First-principles data

At the r²SCAN level, trigonal GeSi3C3Sn [#156] shows a unit-cell parameter a of 3.383 Å, a c of 11.38 Å, a crystal density of 4.590 g/cm3, an average nearest-neighbor distance ⟨dNN⟩ of 1.992 Å, a smallest first-neighbour distance of carbon of 1.856 Å and a longest C–X distance (X = first-shell neighbor) of 2.226 Å. According to PBEsol, cubic SnNiCuAg [#216] has an atomic volume of 14.8 Å^3/atom. At the r²SCAN level, Na2Nb2O3S3 [R3] shows a theoretical energy band gap of 1.36 eV. According to PBE, trigonal ZnCdO2 [#156] (biaxially strained by +1.5% in the (0001) plane) has a unit-cell parameter a of 3.495 Å, a c of 5.621 Å, a crystal density of 5.860 g/cm3, an average nearest-neighbor distance ⟨dNN⟩ of 2.058 Å, a smallest first-neighbour distance of oxygen of 1.975 Å and a longest O–X distance (X = first-shell neighbor) of 2.243 Å. At the PET-OMat-S (machine-learned potential) level, orthorhombic PtCo5Fe4 [#65] (uniaxially strained by -1% along [001]) shows an atomic volume of 12.0 Å^3/atom. According to PBE, zinc-blende GaAs [F-43m] has an atomic volume of 24.0 Å^3/atom. As measured, it has a volume of 22.59 Å³/atom (diffraction). According to PBE+D3(BJ), 2H-SnS2 [P-3m1] (remark: without LO-TO splitting) has an ω_max(Γ) of 331 1/cm. In the lab, SnS2 (P-3m1) shows a highest zone-centre phonon of 339 cm⁻¹ (single crystal, room-temperature far-infrared reflectivity). At the PBEsol level, CsLaTi2Se6 [P-6m2] shows an atomic volume of 24.0 Å^3/atom. At the PBE level, monoclinic AlGaO3 [#8] (strained +2.4% in shear between [001] and [010]) shows a hole effective mass mh* harmonically averaged over directions of 3.382 mₑ, a strain energy Es of 0.914 meV per atom and a shear component of the stress tensor of 1.181 GPa. According to AM05, Sn3In2O6 [I4/mmm] has a hole effective mass mh* harmonically averaged over directions of 0.565 mₑ. At the PBE+SOC level, a 2D form of InBiSe3 (remark: doubtful) shows an EA of 5.28 eV. According to PBE, Nb2Zr3N5 [R-3m] has an E_f of -1.42 eV per atom. At the PBEsol level, tetragonal SnCdCu2Te4 [#121] (biaxially strained by +1.2% in the (001) plane) shows a strain energy Es of 1.442 meV per atom and a mean in-plane stress (negative in compression) of 0.667 GPa. According to PBE, a sheet of TiZrNTe2 (+1.5% biaxial strain in its plane) (remark: doubtful) has a WF of 4.48 eV. According to LDA, hexagonal close-packed osmium (remark: without LO-TO splitting) has an ω_max(Γ) of 225 1/cm. At the r2SCAN+rVV10 level, tetragonal SnGeSe2 [#99] shows a crystal density of 5.576 g/cm3, an average nearest-neighbor distance ⟨dNN⟩ of 2.724 Å, a unit-cell parameter a of 4.964 Å, a c of 4.222 Å and a mean distance between the selenium site and the 4 closest atoms of 2.761 Å.